Calculated properties

crystal, space group, system, experiment, method, remark, V/N [A^3/atom]
orthorhombic Ir2GeSi, Pmn21, -, -, SevenNet-l3i5 (machine-learned potential), -, 15
monoclinic In5N2P3, Cm, -, -, PET-OMat-S (machine-learned potential), -, 22
rhombohedral Ni3SeO6, R3, -, -, DFT (PBEsol), -, 10
cubic MgSc2S4, Fd-3m, initial space group I41/amd, volume = 21.43 Å³/atom (diffraction), PET-OMat-S (machine-learned potential), -, 22
orthorhombic Ti2MoN3, Immm, at 12 gigapascals, -, r2SCAN meta-GGA, -, 9
Ti2CoCu, P4/mmm, -, -, EAM (force field), -, 14
monoclinic Si5GeN8, Pm, uniaxial strain ε = -0.75% along [100], -, DFT (PBEsol), -, 11
Ruddlesden-Popper Sr2TiO4, -, biaxially strained by -0.75% in the (100) plane, unstrained Sr2TiO4 (I4/mmm): volume = 13.58 Å³/atom (diffraction), r2SCAN meta-GGA, -, 13
MgZnCl4, P2/m, -, -, SevenNet-0+D3(BJ) (machine-learned potential), -, 22
trigonal Ga4P3As, P3m1, -, -, GFN1-xTB (tight binding), -, 23
orthorhombic RuNbO4, Cmmm, -, -, DFT (PBE), -, 11
trigonal Ge2PbC3, P3m1, -, -, MACE-MPA-0 (machine-learned potential), doubtful: it relaxed to a cell whose proportions differ from the given one's by over 8%, 15
tetragonal Mg2SSe, P-4m2, -, -, AM05, -, 25
trigonal SnGe3, P3m1, -, -, SevenNet-l3i5 (machine-learned potential), -, 27
rhombohedral AgInSe2, R3m, -, AgInSe2 (I-42d): volume = 27.27 Å³/atom (diffraction), PET-MAD-S 1.6 (machine-learned potential), -, 28
orthorhombic VW, Cmmm, -, -, MACE-MPA-0 (machine-learned potential), -, 15
LiCo2O4, P2/m, -, -, SevenNet-0 (machine-learned potential), -, 10
trigonal Au5Pd3Sn8, P-3m1, biaxially strained by -1.5% in the (0001) plane, -, DFT (PBEsol), -, 21
rhombohedral Ta2WCo9, R3m, -, -, MACE-MPA-0 (machine-learned potential), -, 12
orthorhombic NbW3S8, Pmm2, biaxially strained by -1% in the (010) plane, -, PBE+D3(BJ), -, 17
orthorhombic In4P3As, Amm2, -, -, PET-OMat-S (machine-learned potential), -, 27
TlInZr2O6, Amm2, -, -, DFT (PBEsol), -, 20
zinc-blende SiSn, -, -, -, WC, -, 27
tetragonal NaZnAs, P4/nmm, biaxially strained by +1.5% in the (001) plane, -, DFT (PBEsol), -, 20
orthorhombic WMo3Te8, Imm2, biaxially strained by -1.2% in the (001) plane, -, rev-vdW-DF2, -, 25
MgZnHf2O6, R3, -0.5% biaxial strain in the (11-20) plane, -, PET-OMat-S+D3(BJ) (machine-learned potential), -, 11
orthorhombic Si3CGe2, Imm2, uniaxial strain ε = +1% along [010], -, DFT (PBE), -, 18
Cr3Si-type Mo3Pt, -, biaxially strained by +2% in the (111) plane, unstrained Mo3Pt (Pm-3n): volume = 15.50 Å³/atom (diffraction), PET-MAD-S 1.6 (machine-learned potential), -, 16
Sr3HfTiO7, I4mm, -, -, r2SCAN meta-GGA, -, 14
rhombohedral Ga2SeS, R3m, at 6 gigapascals, -, PBE+D3(BJ), -, 20
vacancy-ordered double perovskite Rb2PdI6, -, -, volume = 38.87 Å³/atom (diffraction), WC, -, 37
rhombohedral Cd4ZnS3Se2, R3m, biaxially strained by +0.8% in the (0001) plane, -, r2SCAN meta-GGA, -, 26